Compound, Symmetry, System, Functional, Remark, Result, measured
CuH (cuprous hydride), P63mc, +2% (10-10) biaxial strain, CHGNet 0.3.0 (machine-learned potential), -, strain energy per atom 1.124 meV per atom; average in-plane stress (tensile positive) 1.110 GPa, -
Cs2SnBr6 (cesium hexabromostannate(IV)), Fm-3m, -, DFT (PBEsol), -, calculated minimum direct energy gap 1.395 eV, -
Cd5Sn, R32, +1% biaxial strain in the (0001) plane, DFT (PBEsol), doubtful, strain energy per atom -0.437 meV per atom, -
alpha-LiH2N, I-4, -, DFT (PBEsol), without LO-TO splitting, highest Γ-point phonon frequency 3398 cm⁻¹, "highest zone-centre phonon = 3310 cm⁻¹ (powder, FT-IR transmission)"